Computed values

We ran HSE on maricite NaMnPO4 (Pnma) and found that its highest Mn on-site moment magnitude within atom-centered spheres is 4.20 Bohr magnetons.
We ran HSE on MnCu5Br12 (C2/m, no. 12) and found that its highest Mn on-site moment magnitude within atom-centered spheres is 4.49 Bohr magnetons, its highest Cu on-site moment magnitude within atom-centered spheres is 0.57 Bohr magnetons and its highest Br on-site moment magnitude within atom-centered spheres is 0.16 Bohr magnetons.
We ran HSE on alpha-sodium ferrite and found that its highest Fe on-site moment magnitude within atom-centered spheres is 4.07 Bohr magnetons and its highest O on-site moment magnitude within atom-centered spheres is 0.32 Bohr magnetons. In the lab, NaFeO2 (β, Pna21) shows an ordered moment of 4.2 μB (for Fe, 290 K).
When Ti4FeSr5O15 (C2/m, no. 12) is calculated with HSE, the highest Fe on-site moment magnitude within atom-centered spheres is 3.30 Bohr magnetons.
When MnLi4O4 (P-1, no. 2) is calculated with HSE, the highest Mn on-site moment magnitude within atom-centered spheres is 2.51 Bohr magnetons.
We ran HSE on (NH4)2Mn3(P2O7)2·2H2O (P21/c, no. 14) and found that its highest Mn on-site moment magnitude within atom-centered spheres is 4.27 Bohr magnetons.
We ran HSE on CoTl2Na2F6 (C2/m, no. 12) and found that its highest Co on-site moment magnitude within atom-centered spheres is 2.66 Bohr magnetons.
When Ta4InTe6Se2 (Imm2, no. 44) is calculated with HSE, the highest Ta on-site moment magnitude within atom-centered spheres is 0.19 Bohr magnetons.
When Ag3AsF12 (P-1, no. 2) is calculated with HSE, the highest Ag on-site moment magnitude within atom-centered spheres is 0.58 Bohr magnetons.
When RhPtLi4O6 (C2, no. 5) is calculated with HSE, the highest Rh on-site moment magnitude within atom-centered spheres is 0.58 Bohr magnetons and the highest O on-site moment magnitude within atom-centered spheres is 0.10 Bohr magnetons.
We ran HSE on Pd2Co2TiHf2As4 (Pm, no. 6) and found that its highest Co on-site moment magnitude within atom-centered spheres is 1.37 Bohr magnetons, its highest Ti on-site moment magnitude within atom-centered spheres is 0.41 Bohr magnetons and its highest Hf on-site moment magnitude within atom-centered spheres is 0.12 Bohr magnetons.
We ran HSE on perovskite UKO3 and found that its highest U on-site moment magnitude within atom-centered spheres is 0.90 Bohr magnetons. In experiments on it, the ordered moment is 0.2 μB (for U, roughly, at a low temperature, by neutron diffraction, on a powder).